According to HSE03, Cr2F5 (chromium fluoride) in #15 (magnetic moments reversed on every other (001) plane) has a theoretical direct band gap of 2.486 eV and a largest atomic spin magnetic moment of 3.750 Bohr magnetons. In experiments on Cr2F5 (C2/c), the ordered moment is 3.59 μB (for Cr, 2 K, neutron powder diffraction).
At the PBE level, PbSnZr2O6 (lead tin zirconium oxide) in #160 (remark: doubtful: it includes the strain energy of another functional's geometry) shows a formation energy per atom of -2.5 eV per atom.
According to PBE, ordered Ta0.5Nb0.5W in #216 has a frequency of the lowest Γ-point optical mode (negative values denote imaginary frequencies) of 158.2 1/cm.
At the PET-OMat-S (machine-learned potential) level, YSc2Al2N5 (yttrium scandium aluminum nitride) in #166 shows a B0 of 195 GPa.
At the GW (G₀W₀@PBE) level, SiGe in Pm (-3% uniaxial strain along [001]) (remark: doubtful: the step to a band edge, which was taken from another method's bands, may not hold here) shows a theoretical direct band gap of 0.607 eV.
According to LAK, PrCu3C2 in P6/mmm has a net magnetization of 0.4 μB/atom.
According to optB88-vdW, Ti2Ta3Nb3C4 (titanium tantalum niobium carbide) in #156 (ε = -1.5% along [0001], all other strain components zero) has a mean density of states in a window of roughly ±0.4 eV centred on EF of 0.573 states/eV per atom, a strain energy of 3.808 meV per atom and a longitudinal stress in uniaxial tension (+) or compression (−) of -6.416 GPa.
According to rev-vdW-DF2, SnPO3 in C2/m has an average volume per atom of 17 A^3/atom.
At the PBEsol level, Bi2RuFeO6 (bismuth ruthenium iron oxide) in #146 (under uniaxial strain of +2.4% in the [0001] direction) shows a net magnetization of 0.4 μB/atom.
According to PET-MAD-S 1.6 (machine-learned potential), CdPbSSe in #25 has an average volume per atom of 32 A^3/atom.
According to PET-MAD-S 1.6 (machine-learned potential), CdHg3Te4 in P-4m2 has a formation energy per atom of -0.3 eV per atom.
According to PET-MAD-S 1.6 (machine-learned potential), ZnHgSSe in #156 (+1.6% isotropic strain within the (0001) plane) has an average volume per atom of 25 A^3/atom.
At the GFN1-xTB (tight binding) level, ordered In0.5Ga0.5N in #156 (-0.75% isotropic strain within the (0001) plane) shows a frequency of the lowest Γ-point optical mode (negative values denote imaginary frequencies) of 78.77 1/cm.
At the PBEsol level, cubic LaAlO3 in Pm-3m (-3% uniaxial strain along [110]) shows a crystal density of 6.733 g/cm3, a ⟨dNN⟩ of 2.015 angstrom, a shortest La–X distance (X in the first shell) of 2.587 angstrom, a maximum distance from La to its first-shell neighbors of 2.677 angstrom and an average transverse strain of 0.695 %. Experimentally, unstrained LaAlO3 (rhombohedral perovskite, R-3c) has a density of 6.51 g/cm³.
According to PBE, Mn2CoCuSb2 in R3m has a mean density of states in a window of roughly ±0.2 eV centred on EF of 0.286 states/eV per atom, a spin polarization P close to the Fermi level of 96.12 % and a largest atomic spin magnetic moment of 3.641 Bohr magnetons.
According to PBEsol, Li2MnF5 (lithium manganese fluoride) in #15 (remark: not the ground state) has a shortest F–X distance (X in the first shell) of 1.844 angstrom and a maximum distance from F to its first-shell neighbors of 2.291 angstrom.
According to revPBE, VTiGe2 (vanadium titanium germanide) in #71 (remark: doubtful: it includes the strain energy of another functional's geometry) has a formation energy per atom of -0.3 eV per atom.
At the PBE level, S in #152 (remark: doubtful) shows a unit cell dimension a of 5.170 angstrom.
According to RPBE, intermetallic NbPtNi in #44 (same cell size and shape as VPtNi) has a mean density of states in a window of roughly ±0.2 eV centred on EF of 0.646 states/eV per atom and an average Fermi velocity of 4.830 10⁵ m/s.
At the r2SCAN level, Cd3SeTe2 in #44 (+0.75% isotropic strain within the (010) plane) shows an effective mass of electrons of 0.09 m₀.
According to LAK, Ba2ZrSnO6 (barium zirconium tin oxide) in #123 ((110) in-plane biaxial strain of +3.6%, no out-of-plane cell relaxation) (remark: doubtful) has a directionally averaged hole effective mass (harmonic mean) of 1.374 m₀.
According to PBE+D3(BJ), Cd3Pb5O8 (cadmium lead oxide) in #44 has a formation energy per atom of -1.0 eV per atom.
At the PET-OMat-S+D3(BJ) (machine-learned potential) level, Bi2Sb2S3Te3 in Cm shows an average volume per atom of 29 A^3/atom.
According to PBE, intermetallic Ru4PtCu4Al3 in #8 has a shortest Pt–X distance (X in the first shell) of 2.392 angstrom and a maximum distance from Pt to its first-shell neighbors of 2.660 angstrom.